Computed values

Eu<sub>2</sub>Mg<sub>4</sub>AgAu (Amm2) by PET-OMat-S (machine-learned potential) → transverse speed of sound in a polycrystal 1.805 km/s, elastic Debye temperature 203.9 K
wurtzite BeS (P63mc), +1.5% biaxial strain in the (11-20) plane, other dimensions held by HSE06+BSE → refractive index at 589 nm with excitons 2.483
ScNbO4 (F-43m) by SevenNet-0+D3(BJ) (machine-learned potential) → bulk modulus 72 GPa
RuCu<sub>2</sub>Al<sub>4</sub> (I4/mmm) by MACE-MPA-0 (machine-learned potential) → formation energy -0.34 eV/atom
Ca<sub>4</sub>Sn<sub>2</sub>TeSe<sub>5</sub> (C2/m) by DFT (PBEsol) (remark: doubtful: it relaxed to a cell whose proportions differ from the given one's by over 8%) → theoretical band gap 1.05 eV
In<sub>4</sub>AsSb<sub>3</sub> (Pmm2), +1% (001) biaxial strain by r2SCAN meta-GGA → energy relative to the unstrained cell 1.271 meV/atom, mean in-plane stress, positive in tension 0.570 GPa
BaMg2SeS2 (Immm), +3% uniaxial strain along [001], other dimensions held by DFT (PBEsol) → energy relative to the unstrained cell 6.277 meV/atom, uniaxial stress, positive in tension 2.737 GPa
Cu<sub>2</sub>SiO<sub>4</sub> (I-42d), -0.8% (001) biaxial strain by PET-OMat-S (machine-learned potential) → lowest optical phonon at the zone centre (negative if imaginary) 63.38 cm⁻¹
CuSbS<sub>4</sub> (C2/c) by AK13 → theoretical band gap 1.17 eV
Ag<sub>3</sub>BiS<sub>4</sub> (I-42m) by r2SCAN+D4+SOC → density of states within about 0.2 eV of the Fermi level 0.402 states/eV per atom
NbAuLi (Cmme), under 12 GPa by PET-OMat-S (machine-learned potential) → volume 14.6 Å³/atom
NbAg2 (P6/mmm) by r2SCAN meta-GGA → density of states within about 0.4 eV of the Fermi level 0.356 states/eV per atom, highest zone-centre vibration of the computed cell 216.8 cm⁻¹
PtNi<sub>5</sub> (P-6m2) by PBEsol+SOC → density of states within about 0.2 eV of the Fermi level 2.018 states/eV per atom, largest spin moment on one atom 0.690 μB, largest orbital moment on one atom, in size 0.064 μB
Sr<sub>2</sub>SiO<sub>4</sub> (I4/mmm) by DFT (PBEsol) → formation energy -2.95 eV/atom; vs observed: Sr2SiO4 (Pnma): formation enthalpy -2270.5 kJ/mol (298 K)
BaYB<sub>2</sub>O<sub>6</sub> (R-3), with the lattice vectors of BaScB<sub>2</sub>O<sub>6</sub> by r2SCAN meta-GGA → density of states within about 0.2 eV of the Fermi level 0.798 states/eV per atom
Sc2GeMoO8 (I-4) by DFT (PBEsol) → mean electron effective mass 2.22 m_e
Mg<sub>3</sub>CdTe<sub>4</sub> (P-4m2) by HSE06 hybrid DFT → lowest optical phonon at the zone centre (negative if imaginary) 38.56 cm⁻¹
Cu<sub>2</sub>Ga<sub>3</sub> (P-3m1) by r2SCAN-L → density of states within about 0.2 eV of the Fermi level 0.384 states/eV per atom
MgCd<sub>3</sub>Te<sub>4</sub> (P3m1), with the lattice vectors of MgZn<sub>3</sub>Te<sub>4</sub> by PET-OMat-S (machine-learned potential) (remark: without LO-TO splitting) → highest zone-center phonon frequency 301 cm-1
Rb3ScCl6 (R-3) by HSE06 hybrid DFT → volume 33.9 Å³/atom; vs observed: Rb3ScCl6 (Fm-3m): volume 30.52 Å³/atom (293 K, diffraction)
ZrTi<sub>2</sub>N<sub>3</sub> (R32) by SCAN+rVV10 → density of states within about 0.4 eV of the Fermi level 0.336 states/eV per atom
Lu3NbN4 (Cmmm), on the lattice of Sc3NbN4 by r2SCAN+SOC → density of states within about 0.2 eV of the Fermi level 0.212 states/eV per atom
Mg<sub>2</sub>CdZnTe<sub>4</sub> (P-4m2), under 6 GPa by rMS-RPBEl → theoretical band gap 2.07 eV
ScAsSSe<sub>3</sub> (P1) by r2SCAN0 → theoretical smallest direct gap 2.412 eV
MgLuNS (P4/mmm) by LAK → theoretical smallest direct gap 1.619 eV
WTiMo2Te8 (Pmm2) by r2SCAN meta-GGA → density of states within about 0.4 eV of the Fermi level 0.440 states/eV per atom
OsOBr<sub>2</sub> (Immm), with the lattice vectors of OsOCl<sub>2</sub> by rVV10 → lowest optical phonon at the zone centre (negative if imaginary) 99.98 cm⁻¹
Zr<sub>2</sub>InN (R3m) by r2SCAN+SOC → volume 17.5 Å³/atom
Cs<sub>2</sub>Pb<sub>2</sub>I<sub>2</sub>Cl<sub>3</sub>Br (Amm2) by r2SCAN meta-GGA → lowest optical phonon at the zone centre (negative if imaginary) 12.48 cm⁻¹
Rb<sub>2</sub>I<sub>2</sub>BrCl<sub>3</sub> (R3m) by r2SCAN meta-GGA → formation energy -1.28 eV/atom
tetragonal SiS<sub>2</sub>, -4.5% axial strain in the [001] direction by r2SCAN meta-GGA → lattice constant a 5.670 Å, lattice constant c 8.303 Å, density 2.294 g/cm³, mean distance to the nearest neighbour 2.134 Å, shortest distance from S to its first shell of neighbours 2.134 Å, longest distance from S to its first shell of neighbours 2.134 Å; vs observed: unstrained SiS2 (I-42d): a = 5.42, c = 8.718 Å (diffraction); unstrained SiS2 (orthorhombic, Ibam): density 2.02 g/cm³
HfNbPtS<sub>6</sub> (P3m1), with the lattice vectors of HfTiPtS<sub>6</sub> by rVV10 (remark: without LO-TO splitting) → highest zone-center phonon frequency 349 cm-1